Calculated properties

Calculations on Li4SiS4 (C2/c) with DFT (r2SCAN) yield a net moment of 0.0 μB/atom.
With DFT (r2SCAN), we obtain for Ga$_2$Yb (P6$_3$/mmc) a volume of 20 Å³/atom. In experiments on it, the volume is 20.60 Å³/atom (293 K, diffraction).
With DFT-PBE, we obtain for AgBiS$_2$ (silver bismuth disulfide) (R$\bar{3}$m) a computed band gap of 0.5 eV. As measured, AgBiS2 (alloy, Fm-3m) has a band gap of 0.98 eV (295 K, UV-Vis-NIR absorption).
With hybrid DFT (HSE06), we obtain for CaZnOS (calcium zinc oxysulfide) (P6$_3$mc) a net moment of 0.0 μB/atom.
With r2SCAN+U, we obtain for WGdRa$_2$O$_6$ (P$\bar{6}$m2) a volume of 16 Å³/atom.
Calculations on NbTiS$_2$ (P$\bar{3}$m1) with DFT-PBE yield an energy of formation of -1.2 eV/atom.
Calculations on Be$_5$BaP$_4$ (I$\bar{4}$m2) with DFT (r2SCAN) yield an energy of formation of -0.6 eV/atom.
With DFT (r2SCAN), we obtain for C15 Co$_2$Zr (Fd$\bar{3}$m) a net moment of 0.7 μB/atom.
Calculations on InTl$_2$Cs$_3$ (C2/m) with DFT-PBE yield a net moment of 0.0 μB/atom.
With PBE force theorem, Monte Carlo, we obtain for AlCoBO$_4$ (I$\bar{4}$) (transition: Néel) a Néel temperature by the force theorem of 26 K.
Calculations on MgLiSbO$_4$ (P2/c) with DFT-PBE yield a volume of 12 Å³/atom.
With the Wannier-Mott model (on r2SCAN's masses and permittivity), we obtain for MgZnS2 (I-42d) a computed binding energy of the exciton that the optical gap counts of 0.11 eV.
With hybrid DFT (HSE06), we obtain for bronze-phase titania a volume of 12 Å³/atom. Experiment gives TiO2 (P42/mnm) a volume of 10.41 Å³/atom (diffraction).
Calculations on NiBaOF$_2$ (P4/mmm) with r2SCAN+U yield a density of 6.14 g/cm³ and an energy above competing phases of 213 meV/atom.
Calculations on MoCu$_3$O$_6$ (P1) with hybrid DFT (HSE06) yield a computed least direct gap of 2.79 eV.
Calculations on NiAs-type manganese(II) telluride with DFT-PBE yield a largest atomic moment of 4.05 μB, a magnetisation of 0.00 T, a size of the spin polarisation at Fermi level of 0.0 % and a lead of parallel spins over the best other order of -150 meV per magnetic atom. As measured, it has an ordered moment of 5 μB (NiAs type, for Mn).